First-principles data

Calculations on Sr3As2 in P-3m1, trigonal with DFT (r2SCAN) (remark: doubtful: it relaxed to a cell whose proportions differ from the given one's by over 8%) yield a bulk elastic modulus of 27 GPa.
Calculations on CrMg6 in Fm-3m, cubic with DFT (r2SCAN) (remark: not the ground state) yield a bulk elastic modulus of 38 GPa.
With DFT (PBEsol), we obtain for Lu3Co2Zn in P4/mmm, tetragonal a bulk elastic modulus of 95 GPa.
Calculations on distorted-rutile NbO2 in I41/a, tetragonal with hybrid DFT (HSE06) yield a bulk elastic modulus of 243 GPa. Measurements on it find a bulk modulus of 236 GPa (distorted rutile (alpha), single crystal, ultrasonic measurements).
Calculations on CsMoBr6 in R-3m, rhombohedral with MACE-MPA-0 (machine-learned potential) yield a bulk elastic modulus of 8 GPa.
With MACE-MPA-0 (machine-learned potential), we obtain for CaScZn2Ge2 in P-3m1 a bulk elastic modulus of 62 GPa.
With HISS, we obtain for SrAg5 in F-43m a bulk elastic modulus of 59 GPa.
Calculations on ordered Mg0.5Hg0.5S0.25Te0.75 in R3m, rhombohedral with SevenNet-l3i5 (machine-learned potential) yield a bulk elastic modulus of 34 GPa.
Calculations on V3W2 in R-3m, rhombohedral with SevenNet-l3i5 (machine-learned potential) yield a bulk elastic modulus of 226 GPa.
Calculations on Sr2Pd3ZnGa4 in P-4m2, tetragonal (cell parameters taken from Sr2Au3ZnGa4) with DFT (r2SCAN) yield a bulk elastic modulus of 62 GPa.
With MACE-MPA-0 (machine-learned potential), we obtain for IrSbTe in Pmn21, orthorhombic (cell parameters taken from IrAsTe) a bulk elastic modulus of 211 GPa.
With hybrid DFT (HSE06), we obtain for La2CrAlO6 in P4/mmm, tetragonal (cell parameters taken from Ac2CrAlO6) a bulk elastic modulus of 166 GPa.
Calculations on Cs2LiCrF6 in P-3m1 with SevenNet-l3i5 (machine-learned potential) yield a bulk elastic modulus of 21 GPa.
Calculations on MoCu2 in I4/mmm, tetragonal with SG4 yield a bulk elastic modulus of 203 GPa.
Calculations on Pt4Cu3 in I4/mmm, tetragonal with EAM (force field) yield a bulk elastic modulus of 195 GPa.
With MACE-MPA-0 (machine-learned potential), we obtain for CuZnInSe3 in Cm, monoclinic a bulk elastic modulus of 51 GPa.